At the AM05 level, tetragonal Ga2CuPd [P4/mmm] shows a N(E) within ~0.2 eV of E_F of 0.220 states/eV per atom and an average Fermi velocity of 11.06 10⁵ m/s.
At the rVV10 level, Ti2Cu2InGa [P-6m2] (remark: doubtful: it includes the strain energy of another functional's geometry) shows a ΔE_f of -0.1 eV/atom.
At the GGA-PBEsol level, VInO4-III (+0.75% shear strain between [010] and [001]) (remark: without LO-TO splitting) shows an ω_max(Γ) of 929 cm-1. Experiment gives unstrained VInO4 (Cmcm) a highest zone-centre phonon of 918 cm⁻¹ (Raman).
According to r2SCAN+rVV10, tetragonal Rh4RuFeTi6 [I4/mmm] has a volume per atom of 14 Å3/atom.
At the MGGAC level, CdAlSiN3 [P21] shows a calculated bandgap of 2.8 eV.
According to r2SCAN meta-GGA, BiSbO3 [Pna21] has a calculated bandgap of 2.9 eV.
According to r2SCAN meta-GGA, monoclinic Cu2GeS3 (+0.75% biaxial strain in the (001) plane) has a minimum optical phonon frequency ω_min at the Γ point (imaginary modes negative) of 66.79 cm-1.
At the r2SCAN+rVV10 level, rhombohedral TiBaO3 (+2.4% biaxial strain in the (0001) plane) shows a volume per atom of 13 Å3/atom. Experimentally, unstrained TiBaO3 (R3m) has a volume of 12.83 Å³/atom (diffraction).
At the HSE06 hybrid DFT level, LiAgO2 [C2/m] shows a density of 5.592 g/cm³, an average distance from each atom to its closest neighbor of 2.014 angstrom, a lattice parameter along the a axis of 5.854 angstrom, a lattice parameter b of 2.929 angstrom, a c-axis lattice parameter of 5.784 angstrom and a β (conventional cell) of 118.5 degrees.
According to DFT-LDA, In3AlO6 [R-3] (remark: doubtful: it includes the strain energy of another functional's geometry) has a ΔE_f of -2.3 eV/atom.
According to HSE06 hybrid DFT, Pb3HfTi2O9 [P4mm] has a density of 8.467 g/cm³, an average distance from each atom to its closest neighbor of 2.017 angstrom, a lattice parameter along the a axis of 3.909 angstrom and an average distance from the Hf site to its 5 nearest neighbors of 2.020 angstrom.
According to SCAN, trigonal Cu3FeC6N6 [P-31m] has a maximum atom-resolved spin moment of 0.455 μB.